Simulation summary

PET-OMAD-S (machine-learned potential) run on Cu2TaNbS6 in #26 finished: volume = 19 Å³ per atom
r²SCAN run on Nb2CN in #166 finished: volume = 11 Å³ per atom
GGA-PBE run on cubic zinc sulfide finished: volume = 20 Å³ per atom [observed: volume 19.84 Å³/atom (diffraction)]
MACE-MPA-0 (machine-learned potential) run on Mn2CoNiP2 in #31 finished: volume = 11 Å³ per atom
PBE+D3(BJ) run on Mo2S3Te in #44, +0.8% uniaxial strain along [100] finished: volume = 19 Å³ per atom
GGA-PBEsol run on NaPb in #123 finished: volume = 28 Å³ per atom [observed: NaPb (I41/acd): volume 31.04 Å³/atom (diffraction)]
GGA-PBE run on half-Heusler HfNiSn in F-43m finished: volume = 19 Å³ per atom [observed: volume 18.76 Å³/atom (diffraction)]
rev-vdW-DF2 run on VSnHfSe6 in #156 finished: volume = 24 Å³ per atom
r²SCAN run on Ni4AgZn5 in #123 finished: volume = 12 Å³ per atom
r²SCAN run on Na4LiF5 in #139, +1% biaxial strain in the (001) plane finished: volume = 12 Å³ per atom
GGA-PBE run on beta-B2HfO5 finished: volume = 9 Å³ per atom
rVV10 run on Hf3Zr2S3Se7 in #156 finished: volume = 25 Å³ per atom
rSCAN run on iron in #225 finished: volume = 10 Å³ per atom [observed: Fe (Im-3m): volume 11.64 Å³/atom (10 K, diffraction)]
AM05 run on HfSi4CGe4 in #160, at 5 GPa finished: volume = 18 Å³ per atom
SevenNet-0 (machine-learned potential) run on Cd3Zn2Se5 in #160, +1% biaxial strain in the (11-20) plane finished: volume = 28 Å³ per atom
PET-OMat-S (machine-learned potential) run on Mg2TlIn in #216 finished: volume = 26 Å³ per atom